crystal  symmetry  system  functional  result  measured
rutile tantalum dioxide  -  -  r2SCAN+rVV10  volume 11.6 Å³ per atom  TaO2 (I41/a): volume 11.31 Å³/atom (diffraction)
PtBeSi  Pnma, no. 62  -  DFT (r2SCAN)  magnetic moment 0.00 μB per atom  -
wolframite-type gallium niobate  -  -  r2SCAN+rVV10  formation energy -2.63 eV per atom  -
GeC₄  I4₁/a, no. 88  -  DFT (r2SCAN)  magnetic moment 0.00 μB per atom  -
Rb2HgSe2  Pbam  -  r2SCAN+rVV10  density 4.97 g/cm³; energy above competing phases -34 meV/atom; cohesive energy 2.57 eV/atom  -
ZnSnS₂  Pnma, no. 62  gap: HSE06, wavelength: 589, thickness: 500  r2SCAN with independent particles and HSE06's gap  spread of the onset of absorption between polarisations 0.17 eV; absorption coefficient at 589 nm 0.00 per μm; limiting solar efficiency of a film 500 nm thick 5.6 %; electronic permittivity by independent particles 7.60  -
Bi₂MgTeO₆  R3̄, no. 148  -  DFT (r2SCAN)  volume 14.6 Å³ per atom  -
YZnSi  P6₃/mmc, no. 194  -  r2SCAN+rVV10  density 5.21 g/cm³; energy above competing phases 8 meV/atom; cohesive energy 4.35 eV/atom; states at Fermi level 0.44 per eV per atom  -